First-principles data

Compound & Space group & System & Theory & Remark & Result & measured \\
\hline
H2NiO2 & P-3m1 & at 0.5 GPa & rev-vdW-DF2 & - & highest spin magnetic moment among all atomic sites 1.586 μB & H2NiO2 (beta, brucite type, P-3m1) at ambient pressure: ordered moment 2 μB (powder, for Ni, neutron diffraction) \\
trigonal Mg$_2$STe$_2$Zn & P3m1 & - & DFT (PBE) & - & ΔH$_f$ -0.75 eV per atom & - \\
zinc-blende AlAs & F-43m & +0.75% uniaxial strain along [111] & MACE-MPA-0 (machine-learned potential) & without LO-TO splitting & highest optical phonon frequency at Γ 329 cm^-1 & unstrained AlAs (zinc blende, F-43m): highest zone-centre phonon 363 cm⁻¹ (Raman) \\
tetragonal Al$_2$GaInSb$_4$ & P$\bar{4}$m2 & - & DFT (PBE) & without LO-TO splitting & highest optical phonon frequency at Γ 314 cm^-1 & - \\
Sn3Si5C4Ge4 & P3m1 & at 5 GPa & DFT (PBEsol) & - & near-Fermi-level density of states (DOS, window half-width ≈ 0.4 eV) 0.214 states/eV per atom & - \\
monoclinic BiGaInP & Cm & - & WC & doubtful: it includes the strain energy of another functional's geometry & ΔH$_f$ -0.05 eV per atom & - \\
trigonal Cl$_6$Na$_2$WZr & P$\bar{3}$m1 & - & HSE06@PBE & - & calculated lowest direct band-gap energy E$_{dir}$ 0.979 eV & - \\
L12 ScPt3 & Pm-3m & - & DFT (PBEsol) & - & near-Fermi-level density of states (DOS, window half-width ≈ 0.2 eV) 0.675 states/eV per atom; avg. Fermi velocity v$_F$ 3.906 10⁵ m/s & - \\
monoclinic SeTe$_7$W$_4$ & Pm & - & rVV10 & - & calculated bandgap energy 0.74 eV & - \\
Pb2BiTaO6 & Amm2 & +2.25% shear strain between [001] and [100] & SevenNet-0+D3(BJ) (machine-learned potential) & - & E$_{strain}$ 0.062 meV atom⁻¹; shear stress component 0.071 GPa & - \\
rhombohedral CrNi$_3$ & R$\bar{3}$m & -3.6% biaxial strain in the (0001) plane & LDA (VWN) & - & magnetic moment 0.00 μB per atom & - \\
grattarolaite (Fe$_3$O$_7$P) & R3m & +1.2% biaxial strain in the (0001) plane & DFT-LDA & not the ground state & highest spin magnetic moment among all atomic sites 4.159 μB & Fe3O7P (R3m): ordered moment 4.14 μB (for Fe, at 4.5 K, by neutron diffraction, on a powder) \\
ilmenite-type ZnSnO3 & R-3 & - & HSE06@PBE & - & calculated bandgap energy 2.97 eV & band gap 3.7 eV (powder, optical absorption) \\
tetragonal calcium dihydride & P4$_2$/mnm & - & DFT (PBE) & doubtful: it includes the strain energy of another functional's geometry & energy per atom referenced to the Pnma structure 119.3 meV atom⁻¹ & - \\
Mo6IrPt & Pm-3 & - & PET-OMat-S (machine-learned potential) & without LO-TO splitting & highest optical phonon frequency at Γ 253 cm^-1 & - \\
HfZr3Ti2N6 & Amm2 & - & r2SCAN meta-GGA & - & near-Fermi-level density of states (DOS, window half-width ≈ 0.4 eV) 0.355 states/eV per atom & - \\